According to PBEsol, Mg3Cu4Al (space group I4/mmm) (remark: without LO-TO splitting) has an ω_max(Γ) of 314 cm^-1.
At the PBEsol level, NaBa2O6Br (space group Fm-3m) (on the lattice of NaBa2O6I) (remark: without LO-TO splitting) shows an ω_max(Γ) of 629 cm^-1.
According to PET-MAD-S 1.6 (machine-learned potential), Ta4Ti3 (space group P6/mmm) (remark: without LO-TO splitting) has an ω_max(Γ) of 321 cm^-1.
At the PET-OMat-S (machine-learned potential) level, ordered Sn0.1875Si0.8125 (space group R3m) (remark: without LO-TO splitting) shows an ω_max(Γ) of 475 cm^-1.
At the PBEsol level, CuInSbSe4 (space group Imma) (remark: without LO-TO splitting) shows an ω_max(Γ) of 222 cm^-1.
At the PBEsol level, AlCu11 (space group C2/m) (remark: without LO-TO splitting) shows an ω_max(Γ) of 309 cm^-1.
According to PET-OMat-S (machine-learned potential), Mn2Rh3Ge (space group P6_3/mmc) (remark: not the ground state; without LO-TO splitting) has an ω_max(Γ) of 342 cm^-1.
At the PET-MAD-S 1.6+D3(BJ) (machine-learned potential) level, C28H30O2S2 (space group P-1) (remark: without LO-TO splitting) shows an ω_max(Γ) of 3172 cm^-1.
At the r²SCAN+D3(BJ) level, C10H6S2 (space group P-1) (under 3 GPa pressure) (remark: without LO-TO splitting) shows an ω_max(Γ) of 3281 cm^-1.
According to r2SCAN, ZrB12 (space group Fm-3m) (+2.4% equibiaxial strain in (111), other strain components zero) (remark: without LO-TO splitting) has an ω_max(Γ) of 1044 cm^-1. In the lab, unstrained ZrB12 (Fm-3m) shows a highest zone-centre phonon of 1090 cm⁻¹ (single crystal, polarised Raman scattering).
At the PBEsol level, ScPt5Sb (space group P4/mmm) (remark: without LO-TO splitting) shows an ω_max(Γ) of 257 cm^-1.
At the BEEF-vdW level, NbTiN (space group P4/nmm) (remark: without LO-TO splitting) shows an ω_max(Γ) of 579 cm^-1.
At the HSE06 level, K2UO4 (space group Cmmm) (remark: without LO-TO splitting) shows an ω_max(Γ) of 728 cm^-1.
At the PBEsol level, HfV5Cr2 (space group I4/mmm) (remark: without LO-TO splitting) shows an ω_max(Γ) of 293 cm^-1.
At the PBEsol level, Pb3ZnS4 (space group R-3m) (remark: without LO-TO splitting) shows an ω_max(Γ) of 249 cm^-1.
At the SevenNet-l3i5 (machine-learned potential) level, TiTa2NbO8 (space group C222) (remark: without LO-TO splitting) shows an ω_max(Γ) of 705 cm^-1.